{"formula": "MoSi2-type Al2Os", "xc": "PET-OMAD-S (machine-learned potential)", "lowest optical phonon frequency at Γ (imaginary shown as negative) [cm^-1]": 243.3}
{"formula": "NbSe8Ta2W", "sg": "P-1", "xc": "r²SCAN", "theoretical band gap E_g [eV]": 0.0}
{"formula": "Ga2AlAs3", "sg": "P3m1", "case": "+2% uniaxial strain along [11-20], other dimensions held", "xc": "PBEsol", "lowest optical phonon frequency at Γ (imaginary shown as negative) [cm^-1]": 54.08}
{"formula": "RhCo", "sg": "R-3m", "xc": "r²SCAN", "density of electronic states g(E) within roughly 0.2 eV on either side of the Fermi level [states/eV per atom]": 1.057, "avg. Fermi velocity v_F [10⁵ m/s]": 4.140, "spin polarization P close to the Fermi level [%]": -63.63, "highest spin magnetic moment among all atomic sites [μB]": 2.143, "energy relative to the P-3m1 phase [meV/atom]": -17.57}
{"formula": "Ta2NiS5", "sg": "Cmcm", "case": "+1% biaxial strain in the (010) plane", "xc": "PET-OMAD-S+D3(BJ) (machine-learned potential)", "remark": "without LO-TO splitting", "highest phonon wavenumber at q = 0 (without LO–TO splitting) [cm^-1]": 409, "experimental value": "unstrained Ta2NiS5 (orthorhombic layered, Cmcm): highest zone-centre phonon 392.6 cm⁻¹ (single crystal, Raman spectroscopy)"}
{"formula": "H3MnNa", "sg": "Pm-3m", "xc": "PBEsol", "remark": "not the ground state", "bulk modulus K [GPa]": 51}
{"formula": "HgPt3", "sg": "Pm-3m", "case": "biaxially strained by +0.8% in the (111) plane", "xc": "SCAN", "average volume per atom [Å³/atom]": 16}
{"formula": "Cs3MgFe2F9", "sg": "P63/mmc", "xc": "r²SCAN", "net magnetization [μB per atom]": 0.0}
{"formula": "La2NP", "sg": "P4/mmm", "xc": "MACE-MPA-0 (machine-learned potential)", "ΔE_f [eV per atom]": -1.2}
{"formula": "InLaPbRh2", "sg": "I4mm", "xc": "PBEsol", "average volume per atom [Å³/atom]": 22}
{"formula": "O2Si", "sg": "I4_1/amd", "xc": "r²SCAN", "ΔE_f [eV per atom]": -2.8, "experimental value": "O2Si (cristobalite): formation enthalpy -909.5 kJ/mol (298 K, marked uncertain)"}
{"formula": "HfTiVN3", "sg": "P3m1", "case": "+1.6% biaxial strain in the (10-10) plane, other dimensions held", "xc": "PBEsol", "density of electronic states g(E) within roughly 0.2 eV on either side of the Fermi level [states/eV per atom]": 0.499, "strain energy E_s [meV/atom]": 10.35, "average in-plane stress (tensile positive) [GPa]": 10.50}
{"formula": "Cd2SSe", "sg": "P-4m2", "case": "+1.5% biaxial strain in (001), no Poisson relaxation", "xc": "HSEsol", "theoretical E_g^dir [eV]": 1.495}
{"formula": "WS2", "sg": "P21/c", "case": "-3% uniaxial strain along [001]", "xc": "PBEsol", "density of electronic states g(E) within roughly 0.4 eV on either side of the Fermi level [states/eV per atom]": 0.238, "strain energy E_s [meV/atom]": 9.047, "uniaxial stress (tension positive) [GPa]": -5.984}
{"formula": "HfTa2Te8Zr", "sg": "P2/m", "case": "uniaxial strain ∥ [010]: -2.4%", "xc": "r2SCAN+D3(BJ)", "cell length a [Å]": 6.661, "lattice parameter b [Å]": 3.741, "lattice parameter c [Å]": 13.65, "volumetric mass density [g/cm3]": 8.067, "mean nearest-neighbour distance [Å]": 2.828, "shortest center-to-vertex distance in the Hf coordination polyhedron [Å]": 2.844}
{"formula": "CuGaS4Zn2", "sg": "I-42m", "xc": "r2SCANh", "theoretical E_g^dir [eV]": 2.549}